| Crystal | Space group | Case | Method | Remark | ω_max(Γ) [1/cm] | experiment |
|---|---|---|---|---|---|---|
| hexagonal Li3P | P63/mmc | +1% biaxial strain in the (0001) plane | CHGNet 0.3.0 (machine-learned potential) | without LO-TO splitting | 426 | - |
| antifluorite dimagnesium stannide | - | - | DFT-LDA | without LO-TO splitting | 221 | highest zone-centre phonon = 221 cm⁻¹ (antifluorite, ceramic, 300 K, Raman spectroscopy) |
| aluminium antimonide | - | with the lattice vectors of GaSb | MACE-MPA-0 (machine-learned potential) | without LO-TO splitting | 276 | unstrained AlSb (F-43m): highest zone-centre phonon = 319 cm⁻¹ (infrared reststrahlen reflectivity) |
| orthorhombic W3Ge2Si4 | #42 | - | MACE-MPA-0 (machine-learned potential) | without LO-TO splitting | 373 | - |
| magnesium monoxide | - | at 20 GPa | r2SCAN meta-GGA | without LO-TO splitting | 493 | MgO (rocksalt, Fm-3m) at ambient pressure: highest zone-centre phonon = 401 cm⁻¹ (powder, IR absorption) |
| WMoS4 | P-6m2 | +1.5% biaxial strain in the (0001) plane | PET-OMat-S+D3(BJ) (machine-learned potential) | without LO-TO splitting | 456 | - |
| orthorhombic AgGaSeTe | #69 | - | MACE-MPA-0 (machine-learned potential) | without LO-TO splitting | 248 | - |
| CuAu-ordered Ga0.5Al0.5N | #115 | ε_[001] = -3%, uniaxial | DFT (PBE) | without LO-TO splitting | 667 | - |
| rhombohedral SrCdSn2O6 | #146 | - | MACE-MPA-0 (machine-learned potential) | without LO-TO splitting | 584 | - |
| hcp elemental magnesium | #194 | +3% (10-10) biaxial strain | r2SCAN meta-GGA | without LO-TO splitting | 242 | unstrained Mg (hcp, P63/mmc): highest zone-centre phonon = 7.23 THz (290 K, Γ3+ mode, from force-constant fit to measured phonon data) |
| cubic Pt3Al | #221 | with the lattice vectors of Pt3Ni | PET-OMat-S (machine-learned potential) | without LO-TO splitting | 223 | - |
| CuSe | P42/mmc | - | DFT (PBEsol) | without LO-TO splitting | 255 | CuSe (hexagonal CuSe, P63/mmc): highest zone-centre phonon = 262 cm⁻¹ (powder, micro-Raman spectroscopy) |
| germanium(II) selenide | - | isolated sheet, in-plane ε_xx = ε_yy = -1.5% | DFT (PBEsol) | without LO-TO splitting | 234 | - |
| tetragonal ordered In0.5Al0.5P0.5Sb0.5 | #115 | ε_[100] = -2%, uniaxial | SevenNet-l3i5 (machine-learned potential) | without LO-TO splitting | 348 | - |
| cubic trisodium phosphide | #225 | - | DFT (PBEsol) | without LO-TO splitting | 202 | - |
| AsSbSe3 | - | sheet | PET-OMat-S+D3(BJ) (machine-learned potential) | without LO-TO splitting | 242 | - |
| HfTiTe4 | P-4m2 | - | MACE-MPA-0 (machine-learned potential) | without LO-TO splitting | 155 | - |
| Sr2ScNbO6 | Amm2 | - | DFT (PBEsol) | without LO-TO splitting | 784 | - |
| ZnSe | P4/nmm | -3% biaxial strain in the (001) plane | PBE+D3(BJ) | without LO-TO splitting | 253 | unstrained ZnSe (zinc blende, F-43m): highest zone-centre phonon = 205 cm⁻¹ (powder, 300 K, Raman scattering) |
| Mg2ZnO3 | I4/mmm | +1.5% biaxial strain in the (001) plane | DFT (PBEsol) | without LO-TO splitting | 562 | - |
| trigonal HfTa2N3 | #164 | - | PET-MAD-S 1.6 (machine-learned potential) | without LO-TO splitting | 557 | - |
| B2 YRh | #221 | at 2 GPa | DFT (PBE) | without LO-TO splitting | 144 | - |
| cubic Ta4Ge3C | #215 | - | PET-OMAD-S (machine-learned potential) | without LO-TO splitting | 648 | - |
| orthorhombic ordered AlP0.25As0.75 | #25 | - | DFT (PBEsol) | without LO-TO splitting | 413 | - |
| rhombohedral magnesium germanium nitride | #160 | -0.75% (0001) biaxial strain | MACE-MPA-0 (machine-learned potential) | without LO-TO splitting | 789 | - |
| Zn3SeTe2 | P63mc | - | SevenNet-l3i5 (machine-learned potential) | without LO-TO splitting | 195 | - |
| ZnAl2O4 spinel | Fd-3m | - | DFT (PBEsol) | without LO-TO splitting | 755 | highest zone-centre phonon = 758 cm⁻¹ (single crystal, Raman) |
| orthorhombic Ag5PS4 | #36 | - | MACE-MPA-0 (machine-learned potential) | without LO-TO splitting | 396 | - |
| MoSe2 | - | sheet | Stillinger-Weber (force field) | without LO-TO splitting | 403 | - |
| orthorhombic Ga6SbBi5 | #25 | - | MACE-MPA-0 (machine-learned potential) | without LO-TO splitting | 184 | - |
| cubic Na3AsSe4 | #217 | with the lattice vectors of Na3PSe4 | PET-OMAD-S (machine-learned potential) | without LO-TO splitting | 274 | - |
| orthorhombic Mn2SeSO8 | #38 | - | MACE-MPA-0 (machine-learned potential) | without LO-TO splitting | 1094 | - |